Simulation summary

## orthorhombic In2BN2P (Imm2, orthorhombic)
r2SCAN results
volume: 14 A^3/atom

## orthorhombic AlB3P2Sb2 (Cmm2, orthorhombic)
PBEsol results
volume: 17 A^3/atom

## monoclinic MgGa2Se2Te2 (C2, monoclinic), +2% biaxial strain in the (100) plane
BEEF-vdW results
volume: 31 A^3/atom

## monoclinic SnCl3 (C2/m, monoclinic), at 8 GPa
PBEsol+D3 results
remark: doubtful: the cells may differ in a second way, such as a distortion that only some of them made, so their differences needn't come from the stated change
volume: 21 A^3/atom

## orthorhombic MgHg2SSe2 (Cmc2_1, orthorhombic)
r2SCAN results
volume: 27 A^3/atom

## trigonal ZrV2S3Se3 (P3m1, trigonal)
rVV10 results
volume: 21 A^3/atom

## monoclinic Cd4Mg2Se5Te (Cm, monoclinic)
HSE06 results
volume: 29 A^3/atom

## rhombohedral Nb2V3Ni (R-3m, rhombohedral)
PBEsol results
volume: 14 A^3/atom

## tetragonal AgAl3P2Te2 (P-4m2, tetragonal)
PBEsol results
volume: 25 A^3/atom

## monoclinic ordered Zn0.5Cd0.5Te (Cm, monoclinic)
revPBE0 results
volume: 33 A^3/atom

## monoclinic Na3GaP2O8 (C2/m, monoclinic)
PBEsol results
volume: 11 A^3/atom
lab value: Na3GaP2O8 (P-1): volume 12.20 Å³/atom (293 K, diffraction)

## monoclinic Mg4TaNbN6 (Cm, monoclinic), +2.4% biaxial strain in the (100) plane
PBEsol results
volume: 13 A^3/atom

## monoclinic InGaSe2Te (Cm, monoclinic), -2.25% biaxial strain in the (001) plane
optPBE-vdW results
volume: 29 A^3/atom

## tetragonal MgCdZn2S4 (P-42m, tetragonal), +1% biaxial strain in the (001) plane
PBEsol results
volume: 21 A^3/atom

## orthorhombic K4Na2Li2Te3Se (Fmm2, orthorhombic)
PBEsol results
volume: 30 A^3/atom

## tetragonal ZrVSb (I4/mmm, tetragonal)
HSE06 results
volume: 19 A^3/atom

## Cd2Al2Se3Te2 (P-3m1)
rVV10 results
volume: 28 A^3/atom

## orthorhombic WMoIrCo (Pmmm, orthorhombic), +2.4% biaxial strain in the (001) plane
LDA results
volume: 14 A^3/atom

## tetragonal ScZrTi2As2 (I4mm, tetragonal)
HSE06 results
volume: 18 A^3/atom

## rhombohedral Mg3Cd4S5Se2 (R3m, rhombohedral)
PBEsol results
volume: 25 A^3/atom

## tetragonal Ta5Mo2 (I4/mmm, tetragonal)
HSE06 results
volume: 17 A^3/atom

## orthorhombic Rb2In4IClBr4 (Cmmm, orthorhombic)
r2SCAN results
volume: 39 A^3/atom

## rhombohedral ordered In0.25Ga0.75N (R3m, rhombohedral)
PBEsol results
volume: 12 A^3/atom

## monoclinic TaRuCoPt (P2/m, monoclinic)
r2SCAN results
volume: 14 A^3/atom